{"compound": "potassium sulphate", "space_group": "Pnma", "method": "DFT (r2SCAN)", "B_0 [GPa]": 34}
{"compound": "Tl2Te", "space_group": "C2/c", "measured": "formation enthalpy = -80.3 kJ/mol (298 K)", "method": "DFT-LDA", "ΔE_f [eV per atom]": -0.22}
{"compound": "cubic strontium fluoride", "space_group": "Fm-3m", "measured": "shear modulus = 35 GPa (298 K, ultrasonic pulse superposition), Young's modulus = 90 GPa (cubic, 293 K, polycrystal average from single-crystal data), Poisson's ratio = 0.29 (cubic, polycrystal, 293 K), C11 = 123.5 GPa (fluorite, single crystal, 300 K, ultrasonic), C12 = 42.98 GPa (300 K, ultrasonic pulse-echo)", "method": "MS2", "effective isotropic shear modulus μ [GPa]": 36.6, "isotropic Young's modulus [GPa]": 94.3, "isotropic Poisson's ratio": 0.290, "elastic stiffness coefficient c11 [GPa]": 129, "elastic stiffness coefficient c12 [GPa]": 48.0, "elastic stiffness coefficient c13 [GPa]": 48.0}
{"compound": "alpha-SnO", "space_group": "P4/nmm", "measured": "volume = 18.13 Å³/atom (296 K, diffraction)", "method": "hybrid DFT (HSE06)", "atomic volume [Å3/atom]": 18.1}